Computed values

Experiment gives In2HgSe4 (I-4) a volume of 28.00 Å³/atom (diffraction).
Q: What does DFT (r2SCAN) give for In2HgSe4 (I-42m, No. 121)?
A: The V/N is 29.1 Å³/atom.

When BeS (F-43m) is measured, the band gap is 5.5 eV.
Task: estimate the hybrid DFT (HSE06) result for BeS (Imm2, No. 44).
Answer: calculated bandgap energy 3.01 eV

As measured, TaC (Fm-3m) has a work function of 3.8 eV.
Q: What does DFT (PBEsol) give for the (10-10) surface of TaC (P63/mmc)?
A: The vacuum work function is 4.05 eV.

Task: estimate the HSEsol result for MgIn4Se7 (C2).
Answer: static ε_r 9.6

Q: What does DFT (r2SCAN) give for GaCr5Se8 (C2/m)?
A: The magnetic moment per atom is 1.07 μ_B/atom.

Task: estimate the r2SCAN+rVV10 with the gap of HSE06, with independent particles result for Y2Bi12O26Te6S (Fmm2, No. 42).
Answer: k (film, λ = 248 nm) 1.66 and film n at 248 nm 2.73

Q: What does r2SCAN+rVV10 give for a (110) slab of K3TeSeSCl (Pm, No. 6)?
A: The γ_surf is 0.29 J m⁻².

Task: estimate the DFT (r2SCAN) result for SrAl2O(BO3)2 (P312).
Answer: static ε_r 5.6

Q: What does hybrid DFT (HSE06) give for MoHfTe2S2 (P3m1, No. 156)?
A: The calculated smallest direct gap is 0.90 eV.

As measured, ZnMoO4 (P-1) has a density of 4.34 g/cm³.
Task: estimate the DFT (r2SCAN) result for ZnMoO4 (I-4).
Answer: calculated density 2.50 g/cc, energy relative to competing phases 43 meV atom⁻¹ and cohesive energy 5.02 eV per atom

Q: What does DFT (r2SCAN) give for the (10-11) surface of Zr3Ta2Ge3 (P63/mcm)?
A: The vacuum work function is 3.58 eV.

Q: What does DFT (r2SCAN) give for Y2PtTe2 (R-3m)?
A: The magnetic moment per atom is 0.00 μ_B/atom.

Q: What does DFT (r2SCAN) give for ZnMg2F6 (Pnnm, No. 58)?
A: The formation enthalpy is -3.42 eV per atom.

Task: estimate the r2SCAN+U result for Cu2Ge3O8 (C2/m, No. 12).
Answer: calculated density 5.87 g/cc and energy relative to competing phases 61 meV atom⁻¹

Task: estimate the DFT (r2SCAN) result for IrOs3Si4 (R3, No. 146) (remark: the magnetic order is undecided).
Answer: magnetic moment per atom 0.11 μ_B/atom

Task: estimate the hybrid DFT (HSE06) result for Mn4La2BaAs4O2 (I4/mmm, No. 139).
Answer: calculated bandgap energy 1.37 eV

Task: estimate the HISS result for BeSiO3 (R-3c, No. 167).
Answer: band gap calculated with HISS 9.50 eV and offset of the lowest direct gap above the band gap calculated with HISS 0.00 eV

Q: What does DFT (r2SCAN) give for PtMgSi6 (R-3, No. 148)?
A: The magnetic moment per atom is 0.00 μ_B/atom.

Q: What does DFT (r2SCAN) give for AlZn2CuTe4 (I-4, No. 82)?
A: The magnetic moment per atom is 0.00 μ_B/atom.

Measurements on NiMn2O4 (phase not stated) find a saturation moment per atom of 0.25 μB (4.2 K, cation distribution parameter y = 0.93).
Q: What does r2SCAN+U give for NiMn2O4 (P4122)?
A: The magnetic moment per atom is 0.86 μ_B/atom.

When PdIn (Pm-3m) is measured, the band gap is 0 eV (B2, a metal, no gap).
Task: estimate the r2SCAN+rVV10 result for PdIn (Pm-3m).
Answer: calculated bandgap energy 0.00 eV

Q: What does DFT (r2SCAN) give for NaAgSnS3 (Cc)?
A: The calculated density is 3.66 g/cc, the energy relative to competing phases is 36 meV atom⁻¹ and the cohesive energy is 3.32 eV per atom.

Q: What does hybrid DFT (HSE06) give for In2SeS (R3m, No. 160)?
A: The calculated smallest direct gap is 1.48 eV.

Task: estimate the DFT (r2SCAN) result for the (312) surface of Sr2Pt (I4/mcm).
Answer: vacuum work function 2.59 eV